Simulation summary

According to revPBE, TaCu (#221) has a relative energy E_rel (reference: P63/mmc structure) of -409.1 meV atom⁻¹. According to PBEsol, Cs2S3 (#36) has a d_max from S to its first coordination shell of 2.090 angstrom. According to PET-MAD-S 1.6 (machine-learned potential), Cd2SSe (P3m1) (P3m1 order with 50% unlike pairs) has an energy difference ΔE with respect to the P3m1 arrangement having 25% dissimilar-atom pairs of 0.381 meV atom⁻¹. At the PBE level, Ag6SiCrO8 (R3) (on the lattice of Ag6SiMoO8) (remark: doubtful) shows a mean NN distance of 1.862 angstrom and an average distance from the Cr site to its 4 nearest neighbors of 1.678 angstrom. At the SCAN level, ordered Cd0.5Hg0.5InAlO4 (#6) (biaxially strained by -2.4% in the (001) plane) shows an average electron effective mass of 0.23 m_0. According to r²SCAN+rVV10, ZnSn3O4 (#99) (remark: doubtful: it includes the strain energy of another functional's geometry) has an E_f of -1.37 eV/atom. At the PBE level, VPtSi (#216) shows a density of electronic states g(E) within roughly 0.2 eV on either side of the Fermi level of 0.810 states/eV per atom, an average electron speed at the Fermi level of 1.593 10⁵ m/s, a spin polarization P close to the Fermi level of 98.54 % and a maximum site-projected spin moment of 0.984 Bohr magnetons. According to MACE-MPA-0 (machine-learned potential), B2 FeCo has a bulk modulus B of 212 GPa. In experiments on it, the bulk modulus is 188 GPa (300 K). At the PET-OMat-S (machine-learned potential) level, ordered Si0.5Ge0.5 (#156) shows an elastic stiffness constant C44 of 46.59 GPa, a Poisson's ratio (Voigt–Reuss–Hill average) of 0.207, a Vickers hardness HV from an empirical formula of 7.888 GPa, a longitudinal sound velocity vl (polycrystalline) of 6.091 km s⁻¹, a transverse wave speed cT in a polycrystalline solid of 3.704 km s⁻¹ and a Debye temperature from elastic wave velocities of 435.0 K. According to MACE-MPA-0 (machine-learned potential), a sheet of VTeSe (remark: without LO-TO splitting) has a highest-frequency Γ mode without LO–TO splitting of 276 cm-1. At the rigid-ion Morse (force field) level, Li2Ca2Mg2O5 (#164) shows an average volume per atom of 10.6 Å³ per atom. At the PBEsol level, ZrGe3O8 (#8) shows an average volume per atom of 12.1 Å³ per atom. According to PET-OMat-S (machine-learned potential), NbMo (#166) (remark: without LO-TO splitting) has a highest-frequency Γ mode without LO–TO splitting of 206 cm-1. At the PET-OMAD-S (machine-learned potential) level, GeSi2O6 (C2) (+2% uniaxial strain along [001]) shows a frequency of the lowest Γ-point optical mode (negative values denote imaginary frequencies) of 119.5 cm-1. At the PBEsol level, spinel MnO2 (remark: not the ground state) shows a bulk modulus B of 111 GPa. Experimentally, MnO2 (pyrolusite, P42/mnm) has a bulk modulus of 260 GPa (isothermal). According to PBE, LiS (#189) has a density of 1.912 g cm⁻³, a mean NN distance of 2.368 angstrom, a cell parameter a of 6.842 angstrom, a c-axis length of 5.013 angstrom and an average distance from the Li site to its 6 nearest neighbors of 2.611 angstrom. At the r²SCAN level, ordered Sn0.25Si0.75O2 (#12) shows a cell parameter a of 8.560 angstrom, a b lattice parameter of 5.666 angstrom, a c-axis length of 4.347 angstrom, a density of 5.216 g cm⁻³, a mean NN distance of 1.804 angstrom and a ∠(a, c) of the conventional cell of 91.71 °. According to PBE, RuCo2Ni (#123) has a density of electronic states g(E) within roughly 0.2 eV on either side of the Fermi level of 1.381 states/eV per atom, an average electron speed at the Fermi level of 2.480 10⁵ m/s, an intraband plasma frequency ωp (isotropic average) of 5.476 eV, a Drude ħω_p (ab-plane component) of 5.487 eV, a c-axis unscreened plasma energy of 5.454 eV and a ρ0λ averaged over transport directions of 6.037 10⁻¹⁶ Ω m². According to SCAN, GaYN2 (#26) has an average electron effective mass of 0.25 m_0. According to LDA, Cr2Cu2C (P4/mmm) (remark: not the ground state; doubtful) has a density of electronic states g(E) within roughly 0.2 eV on either side of the Fermi level of 0.587 states/eV per atom, a spin polarization P close to the Fermi level of -20.95 % and a maximum site-projected spin moment of 3.118 Bohr magnetons. According to r²SCAN, WTi2ReS8 (P-6m2) (remark: doubtful) has a spin polarization P close to the Fermi level of 34.18 %. At the PBE level, MgSnN2 (#160) (uniaxial strain ε = +2% along [0001]) (remark: without LO-TO splitting) shows a highest-frequency Γ mode without LO–TO splitting of 637 cm-1. According to PBE, gamma-MoC (remark: without LO-TO splitting) has a highest-frequency Γ mode without LO–TO splitting of 591 cm-1. According to PET-OMat-S (machine-learned potential), ordered Hf0.25Ti0.75O2 (#65) (uniaxial strain ε = -1.5% along [010]) has an average volume per atom of 11.1 Å³ per atom.